DFT results

GaAlAs2 [P3m1], +4.5% biaxial strain in the (0001) plane by PBEsol -> a 4.191 Å, c-axis lattice parameter 19.44 Å, calculated density 4.154 g/cm³, average nearest-neighbour interatomic distance 2.482 Å, shortest center-to-vertex distance in the As coordination polyhedron 2.477 Å, maximum distance from As to its first-shell neighbors 2.540 Å
TiScLa2O6 [P4/mmm], at 8 GPa by PBE -> a 3.961 Å, c-axis lattice parameter 7.916 Å, calculated density 6.240 g/cm³, average nearest-neighbour interatomic distance 2.127 Å
SnNiAg2 [Pm], +2.4% biaxial strain in the (001) plane by PBE -> a 5.699 Å, length of lattice vector b 4.600 Å, c-axis lattice parameter 5.508 Å, calculated density 9.113 g/cm³, average nearest-neighbour interatomic distance 2.671 Å, shortest center-to-vertex distance in the Sn coordination polyhedron 2.574 Å
Ta2ScLuO8 [P2], +2.25% uniaxial strain along [001] by PBE -> a 4.890 Å, length of lattice vector b 5.769 Å, c-axis lattice parameter 5.333 Å, calculated density 7.842 g/cm³, average nearest-neighbour interatomic distance 1.986 Å, shortest center-to-vertex distance in the Lu coordination polyhedron 2.193 Å
ZnMg3Te4 [P-43m], -1% biaxial strain in the (111) plane by PBE -> a 6.402 Å, calculated density 4.106 g/cm³, average nearest-neighbour interatomic distance 2.731 Å, shortest center-to-vertex distance in the Mg coordination polyhedron 2.796 Å, maximum distance from Mg to its first-shell neighbors 2.809 Å, lattice strain perpendicular to the (111) planes 0.752 %
WMo4S10 [Cm], +2% biaxial strain in the (100) plane by PBE+D3(BJ) -> a 14.91 Å, length of lattice vector b 3.216 Å, c-axis lattice parameter 11.12 Å, calculated density 5.540 g/cm³, average nearest-neighbour interatomic distance 2.399 Å, shortest center-to-vertex distance in the Mo coordination polyhedron 2.394 Å
Mo4S7Se [P3m1], -1.5% biaxial strain in the (0001) plane by PBE+D3(BJ) -> a 3.116 Å, c-axis lattice parameter 24.42 Å, calculated density 5.558 g/cm³, average nearest-neighbour interatomic distance 2.401 Å, shortest center-to-vertex distance in the Mo coordination polyhedron 2.384 Å, maximum distance from Mo to its first-shell neighbors 2.507 Å
BiCd2AsS6 [P-31m], P-31m order with 67% unlike pairs by PBE -> a 6.608 Å, c-axis lattice parameter 6.787 Å, calculated density 4.536 g/cm³, average nearest-neighbour interatomic distance 2.528 Å
MoW3O12 [Pmm2], -2.4% uniaxial strain along [010] by PBE -> a 5.410 Å, length of lattice vector b 10.44 Å, c-axis lattice parameter 4.049 Å, calculated density 6.092 g/cm³, average nearest-neighbour interatomic distance 1.825 Å, shortest center-to-vertex distance in the O coordination polyhedron 1.714 Å
Hg2MnTe3 [Cm] by LDA -> a 7.679 Å, length of lattice vector b 4.488 Å, c-axis lattice parameter 10.83 Å, calculated density 7.464 g/cm³, average nearest-neighbour interatomic distance 2.690 Å, conventional unit cell angle β 90.05 degrees
LuScMn12P7 [Pm] by PBE -> a 9.196 Å, length of lattice vector b 3.557 Å, c-axis lattice parameter 9.204 Å, conventional unit cell angle β 119.6 degrees
W4CS [I-4m2] by PBE -> a 4.566 Å, c-axis lattice parameter 8.118 Å, calculated density 15.29 g/cm³, average nearest-neighbour interatomic distance 2.201 Å
VBC [P-6m2], -1.2% biaxial strain in the (11-20) plane by LDA -> a 2.733 Å, c-axis lattice parameter 3.295 Å, calculated density 5.689 g/cm³, average nearest-neighbour interatomic distance 1.800 Å, shortest center-to-vertex distance in the B coordination polyhedron 1.579 Å, maximum distance from B to its first-shell neighbors 1.589 Å
RuPdZn2 [Pmm2], +1% biaxial strain in the (010) plane by LDA -> a 2.680 Å, length of lattice vector b 4.100 Å, c-axis lattice parameter 4.917 Å, calculated density 10.40 g/cm³, average nearest-neighbour interatomic distance 2.587 Å, shortest center-to-vertex distance in the Pd coordination polyhedron 2.602 Å
Ga2AlSbAs2 [P3m1] by PBEsol -> a 4.117 Å, c-axis lattice parameter 10.11 Å, calculated density 4.903 g/cm³, average nearest-neighbour interatomic distance 2.483 Å, shortest center-to-vertex distance in the As coordination polyhedron 2.443 Å, maximum distance from As to its first-shell neighbors 2.498 Å
MoW2HfN4 [P-3m1], -1.2% biaxial strain in the (11-20) plane by r2SCAN -> a 2.866 Å, c-axis lattice parameter 11.45 Å, calculated density 14.08 g/cm³, average nearest-neighbour interatomic distance 2.183 Å, shortest center-to-vertex distance in the Mo coordination polyhedron 2.181 Å, maximum distance from Mo to its first-shell neighbors 2.184 Å
SnTiSe4 [Imma] by PBEsol -> a 7.013 Å, length of lattice vector b 7.681 Å, c-axis lattice parameter 10.73 Å, calculated density 5.544 g/cm³, average nearest-neighbour interatomic distance 2.584 Å
sigma-phase AlTa2, +1% uniaxial strain along [110] by PBEsol -> a 9.887 Å, c-axis lattice parameter 5.155 Å, calculated density 12.82 g/cm³, average nearest-neighbour interatomic distance 2.645 Å, shortest center-to-vertex distance in the Ta coordination polyhedron 2.557 Å, maximum distance from Ta to its first-shell neighbors 3.309 Å [experiment: unstrained AlTa2 (Nb2Al type, P42/mnm): a = 9.828, c = 5.232 Å; unstrained AlTa2 (P42/mnm): density 12.774 g/cm³ (X-ray)]
Ti2NbVO8 [Cmm2], at 6 GPa by PBEsol -> a 6.472 Å, length of lattice vector b 6.496 Å, c-axis lattice parameter 5.883 Å, calculated density 4.936 g/cm³, average nearest-neighbour interatomic distance 1.937 Å, shortest center-to-vertex distance in the Nb coordination polyhedron 1.958 Å
CsCl-type cesium iodide, at 2 GPa by r2SCAN -> a 4.433 Å, calculated density 4.953 g/cm³, average nearest-neighbour interatomic distance 3.839 Å, shortest center-to-vertex distance in the Cs coordination polyhedron 3.839 Å, maximum distance from Cs to its first-shell neighbors 3.839 Å, relative volume variation -11.30 % [experiment: CsI (CsCl structure, Pm-3m) at ambient pressure: density 4.525 g/cm³; CsI (Pm-3m) at ambient pressure: a = 4.57 Å (298 K)]
CaMn3Ge4O12 [Im-3] by PBE+U -> a 7.455 Å
ZrTi6N7 [R-3m], at 10 GPa by PBE -> a 3.007 Å, c-axis lattice parameter 51.60 Å, calculated density 5.876 g/cm³, average nearest-neighbour interatomic distance 2.115 Å, shortest center-to-vertex distance in the N coordination polyhedron 2.097 Å, maximum distance from N to its first-shell neighbors 2.235 Å
Al2NCl [P3m1], at 2 GPa by rVV10 -> a 3.148 Å, c-axis lattice parameter 32.17 Å, calculated density 2.489 g/cm³, average nearest-neighbour interatomic distance 2.172 Å, shortest center-to-vertex distance in the Cl coordination polyhedron 2.515 Å, maximum distance from Cl to its first-shell neighbors 2.541 Å
Ir3La [R-3m] by r2SCAN -> a 5.392 Å, c-axis lattice parameter 26.59 Å, calculated density 15.97 g/cm³, average nearest-neighbour interatomic distance 2.751 Å, shortest center-to-vertex distance in the Ir coordination polyhedron 2.610 Å, maximum distance from Ir to its first-shell neighbors 2.766 Å [experiment: a = 5.32, c = 26.34 Å (rhombohedral PuNi3 type, hexagonal setting, diffraction)]